First-principles data

Cr3Si-type Nb3Sb, -1.2% uniaxial deformation along [001]
functional: DFT (r2SCAN)
volume: 18.3 Å³ per atom
experimental value: unstrained Nb3Sb (Pm-3n): volume = 18.24 Å³/atom (diffraction)

Hf2CSn MAX phase
functional: PW91
volume: 17.6 Å³ per atom

In2BP3 (I-4m2)
functional: DFT (PBE)
volume: 20.7 Å³ per atom

zinc blende ZnO, +4.5% biaxial strain parallel to (111)
functional: DFT (PBEsol)
volume: 12.4 Å³ per atom
experimental value: unstrained ZnO (P63mc): volume = 11.80 Å³/atom (diffraction)

Sn3GeO8 (Immm)
functional: PBEsol+D3(BJ)
volume: 11.7 Å³ per atom

hafnium germanide Hf2Ge (I4/mcm)
functional: PET-OMAD-S (machine-learned potential)
volume: 18.8 Å³ per atom

rock-salt NaF (Fm-3m)
functional: BLYP
volume: 13.3 Å³ per atom
experimental value: volume = 12.49 Å³/atom (341 K, diffraction)

Mo (Im-3m)
functional: PET-MAD-S 1.6 (machine-learned potential)
volume: 15.8 Å³ per atom
experimental value: volume = 15.58 Å³/atom (diffraction)

Ca3GeAs (Pm-3m)
functional: DFT (PBE)
volume: 33.4 Å³ per atom

AlBN2 (R3m), -1% uniaxial deformation along [0001]
functional: PET-OMAD-S (machine-learned potential)
volume: 8.2 Å³ per atom

Ge5Si (P3m1), +0.75% biaxial strain parallel to (11-20)
functional: PET-OMAD-S (machine-learned potential)
volume: 22.5 Å³ per atom

NaCl-type ScSb
functional: PET-OMAD-S (machine-learned potential)
volume: 24.4 Å³ per atom
experimental value: volume = 25.14 Å³/atom (diffraction)

cubic SrF2
functional: PET-MAD-S 1.6+D3(BJ) (machine-learned potential)
volume: 16.1 Å³ per atom
experimental value: volume = 16.26 Å³/atom (diffraction)

rock salt YSb
functional: DFT (LDA)
volume: 27.8 Å³ per atom
experimental value: volume = 29.28 Å³/atom (diffraction)

Al (Fm-3m)
functional: PET-OMAD-S (machine-learned potential)
volume: 16.2 Å³ per atom
experimental value: volume = 16.41 Å³/atom (diffraction)

L12 TaRh3
functional: DFT (r2SCAN)
volume: 14.6 Å³ per atom
experimental value: volume = 14.38 Å³/atom (diffraction)